Calculated properties

* NaPuCl6 in P-31m: r²SCAN+rVV10 electron DOS effective mass 12 mₑ, CB effective density of states at 300 K 1.1e+21 cm^-3, E(next same-spin CB) − E(lowest CB) 0.24 eV, effective hole mass 12 mₑ, m*_DOS,h 9.7 mₑ, valence-band effective DOS at 300 K 7.6e+20 cm^-3
* Ga2Al3O8 in C2/m: HSE06 magnitude of the largest O magnetic moment within atomic spheres 0.19 μ_B
* Pd2Au2Zn in C2/m: r2SCAN mean imaginary part of the interband dielectric function from 800 to 2500 nm 23
* Rb2Cu4Cm4S9 in C2/m: r2SCAN calculated minimum direct band gap 1.24 eV
* CaPt3Al5 in Pnma: r2SCAN resistivity × MFP, worst axis 34.1 ×10⁻¹⁶ Ω m²
* alpha-Nd2S3: r2SCAN 5d orbital population per Nd atom (occupied states) 1.8, 3p orbital population per S atom (occupied states) 4.7, occupied S 3p band centre relative to the VBM -1.99 eV
* YSc5Rh6 in Cmmm: r2SCAN real part of the dielectric function at 633 nm -5.9, imaginary part of the dielectric function at 633 nm 11
* C10H6I2 in Cc: r²SCAN+rVV10 energy offset between the first and second valence bands 0.09 eV
* C44H32 in P-1: r²SCAN+rVV10 shifted to the HSE06 gap refractive index n at 17° from [010] (λ = 589 nm) 1.42, refractive index at 589 nm in a direction 40° from the a axis 1.61, principal index of refraction at λ = 589 nm with vibration direction 35° from c 2.36
* 3R-MoSeS: r²SCAN + spin-orbit coupling r2SCAN+SOC band gap 0.94 eV; vs measured: MoSeS (P3m1): optical gap 1.68 eV (film, 1 layer, photoluminescence)
* C7H10N6O8S in P-1: HSE06 calculated minimum direct band gap 2.64 eV, calculated E_g (with SOC) 2.62 eV
* Rb2LaNb2O7Cl in P4/mmm: HSE06 calculated minimum direct band gap 2.97 eV, calculated E_g (with SOC) 2.89 eV